Simulation summary

[r2SCAN] RhAcN [No. 131], element: H: mean binding energy of the H atoms taken up on filling = 0.34 eV
[HSE06] LiBeAlF6 [No. 149]: theoretical band gap = 10.70 eV
[r2SCAN] Rh4Cu2P3 [P-3m1]: formation energy from the elements = -0.52 eV atom⁻¹
[r2SCAN+rVV10] Ca2HfTe4 [No. 65]: V/N = 34.0 A^3/atom
[r2SCAN] iron germanium sulfide (Fe2GeS4) [No. 121]: density = 3.25 g/cm³, cohesive energy = 3.91 eV atom⁻¹
[r2SCAN] Ta8Ir [No. 148]: rigidity modulus = 72 GPa, tensile modulus = 196 GPa
[r2SCAN] Hf5Ru11B4 [P4/m]: magnetization M = 0.00 μB/atom
[r2SCAN] AgBaYTe3 [No. 63]: rigidity modulus = 18 GPa, tensile modulus = 47 GPa
[r2SCAN] AcSCl [No. 216]: theoretical band gap = 4.12 eV
[r2SCAN+rVV10] GdTh2Sb3 [P63/mmc] (remark: the magnetic order is undecided): largest atom-resolved magnetic moment = 7.09 μB, saturation magnetization = 0.00 T, magnitude of the spin polarization at the Fermi level = 0.0 %, magnetic energy difference ΔE = E_other − E_FM (lowest-energy other order) = -1 meV per magnetic atom
[r2SCAN] potassium dithioferrate (KFeS2) [No. 14]: V/N = 24.7 A^3/atom [observed: KFeS2 (C2/c): volume = 24.80 Å³/atom (diffraction)]
[r2SCAN+D4] NH4PBr4 [P21]: density = 2.73 g/cm³, energy relative to competing phases = 27 meV/atom
[r2SCAN] Li7Ti2Ag6 [No. 139]: theoretical band gap = 0.00 eV
[r2SCAN+rVV10] BiCuS2 [No. 166]: theoretical band gap = 0.39 eV [observed: BiCuS2 (Pnma): band gap = 1.65 eV (approximate value)]
[PBE] BiCuSeCl2 [No. 62], compare: mixture: V_atom (PBE) = 24.62 A^3/atom, formation energy (DFT-PBE) = -0.590 eV atom⁻¹
[r2SCAN+rVV10] CsRbO [P4/nmm]: V/N = 26.1 A^3/atom